Simulation summary

m-ZrO₂ by r²SCAN => calculated E_gap 4.13 eV; vs experimental value: band gap = 5.5 eV
Fe₂Rh₃In (space group P3̄m1), +1% biaxial strain in the (11-20) plane, other dimensions held by PET-OMat-S (machine-learned potential) => elastic strain energy 3.373 meV per atom, direction-averaged in-plane stress σip (positive for tension) 3.595 GPa
Pb₂ZrSnO₆ (space group Fm3̄m) by GGA-PBEsol (remark: without LO-TO splitting) => highest-frequency Γ mode without LO–TO splitting 814 1/cm
rock-salt ScN (space group Fm-3m) by GGA-PBEsol => polycrystalline longitudinal elastic wave velocity vl 9.985 km s⁻¹, transverse sound velocity vt of the polycrystalline aggregate 6.176 km s⁻¹, ΘD (elastic) 906.8 K; vs experimental value: Debye temperature = 721 K
RuNiCu (space group I4mm), +1.5% uniaxial strain along [100] by RPBE => calculated E_gap 0.00 eV
trigonal Se (space group P3221) by PBE+D3(BJ) => unit cell dimension a 4.057 Å, c-axis lattice parameter 5.133 Å, volumetric mass density 5.378 g cm⁻³, mean NN distance 2.442 Å, shortest center-to-vertex distance in the Se coordination polyhedron 2.442 Å, maximum distance from Se to its first-shell neighbors 2.442 Å; vs experimental value: a = 4.36, c = 4.96 Å (γ), density = 4.8 g/cm³ (grey, 298 K)
Rb₂Mn₂O₃ (space group I2₁3) by r²SCAN => largest local magnetic moment (spin contribution) 4.280 μB
LaLuO₃ (space group P3m1), +1.5% uniaxial strain along [11-20] by LDA => calculated lowest direct band-gap energy E_dir 4.274 eV; vs experimental value: unstrained LaLuO3 (perovskite, Pnma): optical gap = 5.6 eV
TaPdGe (space group P4/nmm) by vdW-DF-cx => D(E) averaged from about 0.2 eV below to about 0.2 eV above EF 0.646 states/eV per atom
In₂GaP₃ (space group I4̄m2) by GW (G0W0@PBE) => calculated E_gap 1.50 eV
Ge₃Si₅ (space group Amm2), +4.5% biaxial strain in the (001) plane, other dimensions held by r²SCAN => mean NN distance 2.447 Å, shortest center-to-vertex distance in the Ge coordination polyhedron 2.458 Å, maximum distance from Ge to its first-shell neighbors 2.480 Å
InSe, 2D slab by GGA-PBE => calculated E_gap 1.36 eV
MgPbHfTiO₆ (space group Amm2), at 6 GPa by GLLB-SC => calculated lowest direct band-gap energy E_dir 4.287 eV
AlGeSiO₆ (space group P2), -0.8% biaxial strain in the (001) plane by PET-OMAD-S (machine-learned potential) => elastic strain energy 0.509 meV per atom, direction-averaged in-plane stress σip (positive for tension) -0.663 GPa
BCT-ZnO, +2% uniaxial strain along [001] by SevenNet-l3i5 (machine-learned potential) => average volume per atom 13.0 A^3/atom; vs experimental value: unstrained ZnO (P63mc): volume = 11.90 Å³/atom (298 K, diffraction)
FePd (space group Pm3̄m) by SCAN (remark: not the ground state) => magnetic moment 1.78 μB/atom; vs experimental value: Fe0.5Pd0.5 (alloy, Fm-3m): saturation moment per atom = 1.604 μB